DFT results

Crystal & Space group & System & Theory & Result & experimental value \\
\hline
ZrTaB4 & P6/mmm & - & r2SCAN & formation enthalpy -0.89 eV per atom & - \\
YMn2Ir4Si2 & No. 139 & - & r2SCAN & largest local moment 3.74 Bohr magnetons; magnetic polarization J 0.00 T; Fermi-level spin polarization magnitude 0.0 %; energy advantage of parallel spin alignment over the best alternative arrangement -117 meV per magnetic atom & - \\
Bi2AlCrO6 & P21/c & - & r²SCAN+U & largest local moment 2.43 Bohr magnetons; magnetic polarization J 0.00 T; energy advantage of parallel spin alignment over the best alternative arrangement -1 meV per magnetic atom & - \\
Rh5Te & P4/nmm & - & PBE & formation enthalpy -0.08 eV per atom & - \\
SrAlGeF & P3m1 & - & r2SCAN & atomic volume 20.7 Å^3/atom & - \\
NiWN$_{2}$ & P6$_{3}$/mmc, hexagonal & - & r2SCAN & G-modulus 163.3 GPa; Young's modulus 415 GPa & - \\
Ba$_{4}$Nb$_{4}$O$_{11}$ & P4/mmm, tetragonal & - & r2SCAN & theoretical VBM–CBM gap 0.00 eV & - \\
MgTiN$_{2}$ & R$\bar{3}$m, rhombohedral & - & r2SCAN & density ρ 4.27 g/cm3 & - \\
CuCr$_{2}$Se$_{3}$Cl & P4$_{1}$, tetragonal & - & r2SCAN & largest local moment 2.96 Bohr magnetons; magnetic polarization J 0.50 T; energy advantage of parallel spin alignment over the best alternative arrangement 15 meV per magnetic atom & CuCr2Se3Cl (spinel, Fd-3m): saturation moment per atom = 0.629 μB \\
LaMg2RuO6 & C2/m & - & r²SCAN+rVV10 & formation enthalpy -2.52 eV per atom & - \\
YAgTe$_{2}$ & Fd$\bar{3}$m, cubic & - & r²SCAN+rVV10 & density ρ 6.51 g/cm3; energy relative to competing phases 63 meV atom⁻¹; cohesive energy (E$_{coh}$) 4.15 eV per atom & YAgTe2 (trigonal, CuScS2 type, P3m1): density = 6.6 g/cm³ (X-ray) \\
MgIn$_{2}$S$_{4}$ (magnesium indium sulfide) & P3m1, trigonal & - & r²SCAN+rVV10 & atomic volume 23.7 Å^3/atom & MgIn2S4 (Fd-3m): volume = 21.80 Å³/atom (diffraction) \\
AgAlTe$_{2}$ (silver aluminum telluride) & P4$_{1}$2$_{1}$2, tetragonal & - & r²SCAN+rVV10 & total magnetic moment per atom 0.00 Bohr magnetons per atom & - \\
PdGeI6 & R3 & - & rev-vdW-DF2 & atomic volume 34.5 Å^3/atom & - \\
Li$_{11}$Fe$_{2}$N$_{7}$ & C2, monoclinic & - & r2SCAN & largest local moment 1.95 Bohr magnetons; magnetic polarization J 0.00 T; energy advantage of parallel spin alignment over the best alternative arrangement -80 meV per magnetic atom & - \\
Ra2AuSb & Fm-3m & - & r2SCAN & total magnetic moment per atom 0.00 Bohr magnetons per atom & - \\
Heusler ScCu$_{2}$Ga & Fm$\bar{3}$m, cubic & - & PBE & total magnetic moment per atom 0.00 Bohr magnetons per atom & - \\
RaAg2Hg2S4 & P4/nbm & - & r²SCAN+rVV10 & formation enthalpy -0.66 eV per atom & - \\
BiBeCl$_{5}$ & C2/c, monoclinic & - & r²SCAN+rVV10 & formation enthalpy -1.40 eV per atom & - \\
Be4OF6 & P63mc & start: r²SCAN & G0W0@r²SCAN & minimum direct G0W0 band gap (r2SCAN starting point) 13.49 eV; E$_{g}$,dir − E$_{g}$ (G0W0 on r2SCAN) 0.02 eV & - \\
CsMnCu$_{3}$Au$_{4}$ & Cm, monoclinic & - & r2SCAN & density ρ 10.33 g/cm3; energy relative to competing phases 94 meV atom⁻¹; cohesive energy (E$_{coh}$) 3.37 eV per atom; DOS at E$_{F}$ 0.28 per eV per atom & - \\
NbPb$_{7}$S$_{2}$ & P$\bar{6}$m2, hexagonal & - & r²SCAN+rVV10 & density ρ 9.94 g/cm3; energy relative to competing phases 21 meV atom⁻¹; cohesive energy (E$_{coh}$) 3.87 eV per atom; DOS at E$_{F}$ 0.40 per eV per atom & - \\
AuHg8 & R-3m & - & r2SCAN & atomic volume 25.1 Å^3/atom & - \\
Na$_{2}$Al$_{2}$O(BO$_{3}$)$_{2}$ & P$\bar{3}$1c, trigonal & ion: Na, by: vacancy & the learned potential PET-MAD (on structures that it relaxed and DFT didn't) & Na vacancy migration barrier from a machine-learned potential 0.48 eV; Na vacancy migration barrier for 3D diffusion (machine-learning potential) 1.25 eV & - \\